formula	symmetry	system	functional	volume [Å³/atom]	observed
LiTlS	P3m1	-	LDA	21	-
Al9Nb2Ti	Fmmm	at 10 GPa	LDA	14	-
InGa3Ba	I4mm	-	PET-OMAD-S (machine-learned potential)	24	-
AgNb5	Cmmm	uniaxial strain ∥ [100]: +1.5%	PBEsol	17	-
SnAgHf	P63mc	-	PBEsol	20	-
B-Ta2O5	C2/c	-1% biaxial strain in the (001) plane	PBEsol	12	unstrained Ta2O5 (Pmmm): volume = 12.73 Å³/atom (diffraction)
Hg3Mg5S8	P3m1	-	PET-OMat-S (machine-learned potential)	25	-
ZnMgO2	R3m	at 2.5 GPa	WC	12	-
BiZn2S	R-3m	-	HSE06	21	-
BaMoO4	I41/amd	-	PET-OMat-S (machine-learned potential)	20	BaMoO4 (I41/a): volume = 16.67 Å³/atom (298 K, diffraction)
Al2In4AsSb5	P3m1	-	r²SCAN+D3(BJ)	32	-
NaAg2BiBr3Cl3	P1	-	PBEsol	27	-
Ga2TaAsO8	Cmmm	-1.2% biaxial strain in the (010) plane	PET-MAD-S 1.6+D3(BJ) (machine-learned potential)	10	-
InSc2YN4	Pmmm	(010) in-plane biaxial strain of +0.75%	PBEsol	12	-
ScSe2	C2/m	-	BEEF-vdW	22	-
Al3Rh2Mn	P4/mmm	(110) in-plane biaxial strain of +1%	MACE-MPA-0 (machine-learned potential)	13	-
Sn3Ni2	P63/mmc	-	rMS-RPBEl	19	-
Mg2BaH6	P4/mmm	-	PBEsol	14	-
Pb2SeTe	P-6m2	-	PET-MAD-S 1.6 (machine-learned potential)	40	-
Ti6SeO5	P-62m	-1% biaxial strain in the (10-10) plane	GFN1-xTB (tight binding)	11	-
ZrGeO4	I41/amd	(001) in-plane biaxial strain of -1%	r2SCAN	12	unstrained ZrGeO4 (I41/a): volume = 10.41 Å³/atom (diffraction)
KAsF4	C2	-	PBEsol	17	-
Al2InScO6	P-3m1	at 4 GPa	PBEsol	10	-
LiNbIrTl	F-43m	-	PET-OMat-S (machine-learned potential)	17	-